{"compound": "tetragonal MgCa3Ba4", "space_group": "P4/mmm", "system": "neutral H in an interstitial position (H_i), 32-atom supercell, referenced to the pure elements", "method": "PBEsol", "energy of formation [eV]": -0.77}
{"compound": "Ga2ZnY3", "system": "film with its surfaces parallel to the (110) planes, ca. 10 Å thick, outermost gallium exchanged for aluminum", "method": "r2SCAN", "WF [eV]": 3.50}
{"compound": "Hf4ZnAlN2", "space_group": "P-6m2", "system": "(11-20) surface, 8.0 Å film", "method": "r2SCAN", "WF [eV]": 3.17}
{"compound": "rhombohedral Rh2Cr2C", "space_group": "R-3m", "system": "(10-11) facet, slab thickness = 4.7 Å", "method": "PBEsol", "mean nearest-neighbour distance [angstrom]": 2.147, "slab thickness between the outermost nuclei [angstrom]": 3.583, "min. internuclear distance [angstrom]": 1.895}
{"compound": "monoclinic Rb2Si2Se5", "space_group": "C2/c", "system": "(010) facet, slab thickness = 8.0 Å", "method": "HSE06", "remark": "doubtful: it includes the strain energy of another functional's geometry", "surface energy γ [J m-2]": 0.08}
{"compound": "orthorhombic MnMg2Se3", "space_group": "Imm2", "system": "(100) facet, slab thickness = 4.2 Å", "method": "PBEsol", "remark": "not the ground state", "maximum local spin moment [Bohr magnetons]": 4.222}
{"compound": "orthorhombic AuPd4W", "space_group": "Pmmm", "system": "Ni replacing Pd (Ni_Pd) (next to 4 Au, 7 Pd and 1 W), 1 of 24 replaced", "method": "HSE06", "density of states within about 0.4 eV of the Fermi energy [states/eV per atom]": 0.417}
{"compound": "monoclinic LuYSb2O8", "space_group": "C2", "method": "SevenNet-0 (machine-learned potential)", "elastic Debye temperature θ_D [K]": 460.9}
{"compound": "MoInO4", "space_group": "Cmmm", "system": "(010) surface, 6.8 Å film", "method": "HISS", "net spin moment [μB/atom]": 0.17}
{"compound": "tetragonal Bi2Y2Ba2S", "space_group": "I4/mmm", "method": "PET-OMat-S (machine-learned potential)", "remark": "without LO-TO splitting", "top zone-centre optical mode [cm-1]": 363}
{"compound": "L12 Pd3Ti", "system": "vanadium replacing Ti, 1 of 8 replaced", "method": "WC", "remark": "doubtful", "density of states within about 0.4 eV of the Fermi energy [states/eV per atom]": 0.540, "total spin magnetic moment of the cell [Bohr magnetons]": 1.857}
{"compound": "tetragonal AuRu2Sc3", "space_group": "P4/mmm", "system": "(101) facet, slab thickness = 12.3 Å", "method": "r²SCAN+SOC", "WF [eV]": 3.33}
{"compound": "Ba2GeBi2", "space_group": "C2/m", "system": "(010) surface, 9.2 Å film", "method": "sX-LDA", "remark": "doubtful: the gap is so narrow that the bands may be crossed or inverted", "calculated minimum direct band gap [eV]": 0.201}
{"compound": "monoclinic ordered Mg0.75Zn0.25O", "space_group": "Cm", "system": "Li replacing Mg (Li_Mg) (site 1 of 3), 1 of 12 replaced", "method": "r2SCAN", "cell length a [angstrom]": 11.59, "unit-cell edge length b [angstrom]": 3.273, "c-axis length [angstrom]": 5.676, "average bond length at the dopant site (4 nearest neighbors) [angstrom]": 1.996, "change in average atomic volume [%]": -0.749}
{"compound": "TaVW4", "space_group": "P4/mmm", "method": "PBEsol", "remark": "without LO-TO splitting", "top zone-centre optical mode [cm-1]": 310}
{"compound": "2H-MoTe2", "space_group": "P63/mmc", "method": "DSH", "calculated maximum gap around the Fermi energy [eV]": 1.170, "calculated gap between the highest occupied and lowest unoccupied levels [eV]": 1.170, "observed": "band gap 1.0 eV (2H)"}
{"compound": "trigonal In4N2PAs", "space_group": "P3m1", "system": "Si replacing P (Si_P), 1 of 4 replaced", "method": "HISS", "density of states within about 0.4 eV of the Fermi energy [states/eV per atom]": 0.101}
{"compound": "triclinic Ag4Ni5CoRh2", "space_group": "P1", "method": "PBEsol", "remark": "doubtful: the reference from which the result counts may be unsound", "RhCo3Ag2–RhNi3Ag2 mixing energy (Cm endmembers as reference) [meV per atom]": 5.916}
{"compound": "D019 GaFe3", "system": "Si replacing Fe (Si_Fe), 1 of 18 replaced", "method": "PBEsol+DMFT", "largest screened d-shell local moment in the paramagnetic phase [Bohr magnetons]": 1.868, "largest instantaneous d-shell magnetic moment [Bohr magnetons]": 2.370}
{"compound": "monoclinic Al3Ni7", "space_group": "C2/m", "system": "(010) facet, slab thickness = 5.4 Å", "method": "PBEsol", "calculated electronic band gap [eV]": 0.00}
{"compound": "orthorhombic SiAs2", "system": "2D sheet, number of layers: 2", "method": "HISS", "calculated minimum direct band gap [eV]": 2.171}
{"compound": "orthorhombic NbBa5N4F2", "space_group": "Amm2", "method": "LDA", "density of states within about 0.4 eV of the Fermi energy [states/eV per atom]": 0.232}
{"compound": "orthorhombic Ga5InSc6", "space_group": "Immm", "system": "neutral antisite Sc on the Ga sublattice (Sc_Ga) (site 2 of 3), supercell size: 24 atoms", "method": "HISS", "density of states within about 0.4 eV of the Fermi energy [states/eV per atom]": 0.507}
{"compound": "ferroelectric NbLiO3", "space_group": "R3c", "method": "r2SCAN", "formation enthalpy [eV per atom]": -2.86, "observed": "formation enthalpy -1342 kJ/mol (rhombohedral, powder, 298 K, oxide melt solution calorimetry with thermochemical cycle)"}
{"compound": "tetragonal Nb2Ti2Pb3BaO12", "space_group": "I4mm", "method": "PBEsol", "mean atomic volume [Å^3/atom]": 12.7}
{"compound": "orthorhombic Ni2Co", "space_group": "Immm", "system": "(001) facet, slab thickness = 3.7 Å", "method": "MACE-MPA-0 (machine-learned potential)", "surface energy γ [J m-2]": 2.33}
{"compound": "Mn2ZnC", "space_group": "R-3m", "method": "r2SCAN", "remark": "doubtful", "mean atomic volume [Å^3/atom]": 11.3}
{"compound": "orthorhombic Ni4PdCo2Fe", "space_group": "Pmmm", "method": "PBEsol", "net spin moment [μB/atom]": 1.13}
{"compound": "tetragonal Sc2Ge", "space_group": "P4/nmm", "system": "(001) facet, slab thickness = 14.8 Å", "method": "r2SCAN", "WF [eV]": 3.03}
{"compound": "tetragonal Sn4In2PdSr2", "space_group": "I4/mmm", "system": "(101) facet, slab thickness = 22.7 Å", "method": "SG4", "calculated electronic band gap [eV]": 0.00}
{"compound": "tetragonal Ba2TeH2", "space_group": "I4/mmm", "method": "PET-OMAD-S (machine-learned potential)", "elastic stiffness coefficient c44 [GPa]": 16.37, "Poisson's ratio ν_H in the Hill approximation": 0.220, "polycrystalline longitudinal elastic wave velocity v_l [km/s]": 3.431, "S-wave velocity of the polycrystalline material [km/s]": 2.056, "elastic Debye temperature θ_D [K]": 229.5}
{"compound": "Hg2Zn3Se2S2Te", "space_group": "Pm", "method": "PBEsol", "mean atomic volume [Å^3/atom]": 24.7}